Calculated properties

CrWFe2Ga4Ge4 in I-42m
functional: MACE-MPA-0 (machine-learned potential)
average volume per atom: 15.3 Å^3/atom

Ba5CoPb3O12 in Cm
functional: PBE+U
average volume per atom: 17.8 Å^3/atom

Au2In in P6_3/mmc
functional: r2SCAN
average volume per atom: 19.1 Å^3/atom

α-AlF3 in R-3c
functional: PBE
average volume per atom: 11.6 Å^3/atom
experiment: volume 10.90 Å³/atom (diffraction)

Ca4Ni6O13 in Fmm2
functional: PBE+U
average volume per atom: 15.9 Å^3/atom

GaAlAs2 in Pmn2_1
functional: GFN1-xTB (tight binding)
average volume per atom: 22.8 Å^3/atom

TaMo3S8 in P-6m2
functional: PBE+D3(BJ)
average volume per atom: 17.6 Å^3/atom

CoFe in I4_1/amd
functional: PET-OMat-S (machine-learned potential)
average volume per atom: 11.4 Å^3/atom
experiment: CoFe (Pm-3m): volume 11.66 Å³/atom (diffraction)

CoNiIn in P3m1, (0001) in-plane biaxial strain of +3%
functional: SevenNet-l3i5 (machine-learned potential)
average volume per atom: 14.6 Å^3/atom

WCo3 in Pm-3m
functional: r2SCAN
average volume per atom: 11.3 Å^3/atom
experiment: WCo3 (P63/mmc): volume 11.69 Å³/atom (diffraction)

ilmenite-type ZnSnO3
functional: LDA
average volume per atom: 11.2 Å^3/atom

CuGaBTe4 in I-4, -2% uniaxial strain along [001]
functional: AM05
average volume per atom: 25.7 Å^3/atom